First-principles data

With r2SCAN, we obtain for a neutral P_Ga center (site 7 of 7) in Ga7P2As4Sb (Cm, #8) (relative to the pure elements, supercell of 42 atoms) a formation energy E_f of 2.82 eV.
With SevenNet-0 (machine-learned potential), we obtain for LaTlSSe (R3m, #160) a ΔEf of -1.51 eV/atom.
With PBEsol, we obtain for the (001) surface of LiRuO3 (P21/m) (21.3 Å film) an E_surf of 0.87 J/m^2.
With SCAN, we obtain for a nanosheet of PdN2O6 a computed max. energy gap near EF of 1.975 eV and a computed energy separation between the highest filled and lowest empty states of 1.975 eV.
With r2SCAN+rVV10, we obtain for a nanosheet of Ag2MoBr6 (R-3, #148) (1-layer) a cleavage energy of 0.25 J/m^2.
Calculations on the (100) surface plane of Cs2CaCl2I2 (I4/mmm, #139) (t_film = 10.8 Å) with HSE03 (remark: doubtful: it includes the strain energy of another functional's geometry) yield an E_surf of 0.17 J/m^2.
Calculations on a Ta_Nb center (site 2 of 2) in Ti2Si3Nb2C7 (Cm, #8) (sublattice concentration 1/6) with HSE06 yield a mean density of states in a window of roughly ±0.4 eV centred on EF of 0.196 states/eV per atom.
Calculations on the (11-20) surface plane of MgIr2Zn6 (R-3m, #166) (t_film = 14.6 Å) with r2SCAN+SOC yield a mean density of states in a window of roughly ±0.2 eV centred on EF of 0.318 states/eV per atom.
Calculations on a Ni_Cr center in Cr2Rh (Fd-3m, #227) (sublattice concentration 1/16) with r2SCAN yield a substitutional energy of 0.20 eV.
With HSE06, we obtain for Ag2CuAsO4 (P1, #1) a computed max. energy gap near EF of 1.109 eV and a computed energy separation between the highest filled and lowest empty states of 1.109 eV.
Calculations on the (100) surface plane of BaGa (I4/mmm, #139) (t_film = 3.7 Å) with r2SCAN+D4+SOC yield a mean density of states in a window of roughly ±0.2 eV centred on EF of 1.205 states/eV per atom.
Calculations on Cr3B4 (Immm, #71) with PBEsol+DMFT yield a maximum long-time d-shell magnetic moment in the paramagnetic phase of 0.274 Bohr magnetons, a largest instantaneous d-electron local moment of 1.885 Bohr magnetons and a ratio of the quasiparticle effective mass to the band mass of 1.296.
Calculations on a Zr_Sn center in Sr2SnO4 (strontium orthostannate) (P4_2/ncm, #138) (sublattice concentration 1/4) with TPSSh yield a computed max. energy gap near EF of 4.261 eV and a computed energy separation between the highest filled and lowest empty states of 4.261 eV. Measurements on undoped Sr2SnO4 (Cmce) find an optical gap of 4.6 eV (roughly, at an unstated temperature, by optical absorption).
Calculations on a neutral Vac_N center (site 1 of 5) in Ga6Al2N5As3 (P1, #1) (relative to the pure elements, supercell of 32 atoms) with HSE06 (remark: doubtful: it includes the strain energy of another functional's geometry) yield a formation energy E_f of 2.14 eV.
With r2SCAN, we obtain for a Re_Ni center in trirutile-type nickel tantalate (sublattice concentration 1/4) a net spin magnetisation per cell of 7 Bohr magnetons and a max. atomic spin moment ms of 1.677 Bohr magnetons.
With LDA, we obtain for a S_Te center (site 2 of 5) in SnGe7Se3Te5 (Pm, #6) (sublattice concentration 1/10) a computed energy separation between the highest filled and lowest empty states of 0.191 eV.
With PBEsol, we obtain for a Ni_Co center (site 2 of 4) in TaNbW2Co8 (P3m1, #156) (sublattice concentration 1/24) a mean density of states in a window of roughly ±0.4 eV centred on EF of 1.476 states/eV per atom.
With PBEsol, we obtain for MgCdS2 (Pna2_1, #33) a ΔEf of -1.04 eV/atom.
With r2SCAN+SOC, we obtain for a neutral As_Sb center (site 2 of 3) in In7GaAs5Sb3 (Pm, #6) (relative to the pure elements, supercell of 32 atoms) (remark: doubtful: it includes the strain energy of another functional's geometry) a formation energy E_f of -0.34 eV.
With r2SCAN, we obtain for a neutral Ta vacancy (site 2 of 3) in Ta3NbW2Ru2 (Pmm2) (32-atom cell) a mean outward relaxation of the nearest neighbours around the defect of 0.001 Å and a max. displacement of host atoms of 0.086 Å.
With rVV10, we obtain for a (100) film of K2CdSiTe4 (about 13 Å thick (on the ordered crystal's own axes), with Se for the outermost Te) an ionization potential (IP) of 5.27 eV.
Calculations on TiMo7N8 (P-6m2, #187) with HSE06 yield a mean density of states in a window of roughly ±0.4 eV centred on EF of 0.307 states/eV per atom.
Calculations on NaAg3ZrS4 (P-43m, #215) with HSE06 (remark: doubtful: two programs disagree under PBEsol) yield a νH of 0.304, a shear sound speed (polycrystalline) of 1.869 km/s and a θD from the mean sound velocity of 210.3 K.
Calculations on a neutral La-on-Al antisite (site 1 of 4) in SrLa3Al8 (Cm) (36-atom cell) with AM05 yield a mean density of states in a window of roughly ±0.4 eV centred on EF of 0.577 states/eV per atom.